orthorhombic SnRbCsBrCl5 [Imm2]
functional: r2SCAN
D_calc: 3.46 g cm⁻³
ΔE vs. competing phases: 6 meV atom⁻¹
E_coh per atom: 3.10 eV atom⁻¹

trigonal Sc2Ge2SeS4 [P-3m1]
functional: HSE06
theoretical Eg (direct): 1.35 eV

rhombohedral Ta5TmB12 [R-3m]
functional: isotropic Eliashberg theory in r²SCAN
superconducting Tc within the isotropic approximation to Eliashberg theory: 4.5 K

Cs2HgSiTe4 [C2/c]
functional: DD-r²SCANH with spin-orbit coupling
lowest direct band-to-band transition energy minus band gap in DD-r2SCANH: 0.00 eV

orthorhombic WLuB4 [Pbam]
functional: r2SCAN
magnetization M: 0.0 μ_B/atom

orthorhombic TmCaNaS3 [Imm2]
functional: HSE06
remark: 4f levels left out
theoretical Eg (direct): 3.38 eV
theoretical electronic band gap Eg with SOC included: 2.98 eV

ScHf2Ir2PtSnBiTe [Cm]
functional: HSE06
theoretical E_gap: 0.8 eV

tetragonal lithium magnesium orthosilicate [I-4]
functional: r2SCAN
formation energy: -2.8 eV atom⁻¹

tetragonal Be2CoFe [I4/mmm]
functional: r2SCAN
width of the spectral range with hyperbolic behavior: 0.00 eV
CIELAB chroma C*ab: 4
lightness index L*: 80
color coordinate a*: 1
CIE 1976 colour parameter b*: 3
lowest plasma energy Ep over electric-field directions: 3.76 eV

trigonal Be15Pd2Co [P3m1], spin-orbit: if heavy
functional: phonons alone in r²SCAN, at 300 K
electron-phonon resistivity ρe-ph at T = 300 K: 13.03 uOhm cm
electron MFP at 300 K (r²SCAN, incl. SOC correction if any): 20.8 nm

CuAu-ordered AlGaAs2, (210) slab
functional: r²SCAN+rVV10
surface energy σ: 1.1 J m⁻²

tetragonal lead dioxide [I4/m]
functional: r2SCAN
magnetization M: 0.0 μ_B/atom

triclinic Mo5Cu4O17 [P-1]
functional: r2SCAN
ε_inf: 8.89
lowest optical phonon frequency: 58 1/cm
top of the phonon spectrum at Γ with the LO–TO correction applied: 909 1/cm
greatest of the three principal refractive indices: 3.18
largest principal value of Z*(Mo): 7.47 e

tetragonal AlSiC2 [P-4m2]
functional: r2SCAN
formation energy: 0.1 eV atom⁻¹

orthorhombic GaGe3Si4 [Pmm2]
functional: r2SCAN
V/N: 21 Å³ per atom

monoclinic TaCuCa2O6 [P21/c]
functional: r²SCAN+U
theoretical Kane energy EP of the lowest direct interband transition: 0.02 eV
theoretical optical absorption edge minus bandgap: 0.10 eV
optical anisotropy Δn (589 nm): 0.270
refractive index at a wavelength of 589 nm: 2.08

beta-LiAsSe2
functional: HSE06
theoretical Eg (direct): 1.24 eV
measured: band gap = 1.11 eV (powder)

ScBeB2 [P-3m1]
functional: r2SCAN
shear modulus: 112 GPa
elastic modulus: 271 GPa

tetragonal AuZnAgSiTe4 [I-4], temperature: 300, bands: hse06, carriers: electrons, doping: 19
functional: phonons at Γ and the response to a field (r²SCAN+rVV10)
ε_static as supplied to AMSET: 14.4
effective polar-optical-phonon (POP) energy: 12 meV

cubic HgSr2Ge [Fm-3m], temperature: 300
functional: Boltzmann equation in r²SCAN
average κL at 300 K (BTE, r2SCAN): 0.94 W/m·K
300 K lattice thermal conductivity (LTC) in the lowest-κ direction from r2SCAN Boltzmann transport calculations: 0.94 W/m·K
max-to-min anisotropy ratio of the phonon thermal conductivity at 300 K from r²SCAN BTE calculations: 1.00
mean fractional phonon linewidth ⟨Γ/ω⟩ at T = 300 K from r²SCAN: 5.7 %
wave-like tunneling fraction of the lattice thermal conductivity at 300 K from the Boltzmann transport equation with r2SCAN: 13.27 %

orthorhombic InAsS [Pnma]
functional: r²SCAN+rVV10
D_calc: 4.98 g cm⁻³
ΔE vs. competing phases: 58 meV atom⁻¹
E_coh per atom: 3.38 eV atom⁻¹

tetragonal In2GeSe [I-42d]
functional: HSE06
theoretical E_gap: 0.5 eV

cubic Hf3MgN4 [Pm-3m]
functional: r2SCAN
shear modulus: 191 GPa
elastic modulus: 461 GPa

triclinic cadmium pyroborate [P-1]
functional: HSE06
theoretical E_gap: 4.3 eV